First-principles data

Calculations on an ultrathin sheet of 2H-MoTe₂ (N = 4 layers) with HSE06 yield an ionization potential (IP) of 5.12 eV. In experiments on MoTe2 (P63/mmc), the ionisation energy is 4.9 eV ((0001) face, photoemission).
With PBEsol, we obtain for WNbS₃Te in P3m1 (remark: doubtful) a density of states within about 0.4 eV of the Fermi energy of 0.481 states/eV per atom.
With LDA, we obtain for a sheet of HfZrS4 in C2/m (1 layer) an ionization potential (IP) of 6.34 eV.
Calculations on a cadmium atom occupying an aluminum lattice site (Cd_Al) in ordered AlAs₀.₅P₀.₅ in P-4m2 (1 out of 16) with PBE yield a calculated widest DOS gap near the Fermi level E_F of 1.127 eV and a calculated HOMO-LUMO energy gap ΔE_HL of 0.000 eV.
Calculations on the neutral hydrogen interstitial (Hᵢ) in bcc V (supercell size: 32 atoms) with LAK yield a density of states within about 0.4 eV of the Fermi energy of 1.442 states/eV per atom.
Calculations on an ultrathin sheet of copper aluminum iodide CuAlI₄ in C2/m (N = 3 layers) with optB86b-vdW yield an ionization potential (IP) of 4.92 eV.
Calculations on ScZn₂Te₃H in P-6m2 with PBEsol yield a calculated E_g of 0.00 eV.
Calculations on CdCO₃ in Pnma with r2SCAN yield a cell volume per atom of 11.9 Å³ per atom. Measurements on CdCO3 (R-3c) find a volume of 11.39 Å³/atom (diffraction).
With r2SCAN, we obtain for In2AlAs3 in I-4m2 a calculated minimum direct band gap of 0.567 eV.
Calculations on Hf₆CN₅ in C2/m with r2SCAN yield a mean interatomic distance between hafnium and its 6 nearest neighbouring atoms of 2.267 Å.
Calculations on zinc-blende GaP (110) (film 5.8 angstroms in thickness) with PBE yield a calculated minimum direct band gap of 0.919 eV. Measurements on bulk GaP (F-43m) find a smallest direct gap of 2.78 eV (298 K, at zone centre).
With HSE06, we obtain for a slab cut parallel to the (110) plane of aluminum nitride AlN (~11 Å thick, outermost Al replaced by Sc) an ionization potential (IP) of 4.06 eV.
Calculations on a (11-20)-oriented surface of gallium aluminum antimonide GaAl₂Sb₃ in P3m1 (film 8.8 angstroms in thickness) with PBE yield an ionization potential (IP) of 4.75 eV.
With PBEsol, we obtain for a (100)-oriented surface of NiAgIn₄ intermetallic in I422 (film 10.0 angstroms in thickness) a WF of 3.93 eV.
Calculations on ordered W₀.₅Mo₀.₅C in Imm2 with PBE yield an a of 2.917 Å, a lattice constant b of 5.669 Å, a unit-cell parameter c of 5.053 Å, a crystal density of 12.08 g/cm3, an average nearest-neighbour interatomic distance of 2.200 Å and a minimum interatomic distance of 2.199 Å.
With SevenNet-0 (machine-learned potential), we obtain for a tin atom occupying an aluminum lattice site (Sn_Al) in Zr₂AlN MAX phase (1 out of 8) a substitution energy E_sub of -0.33 eV.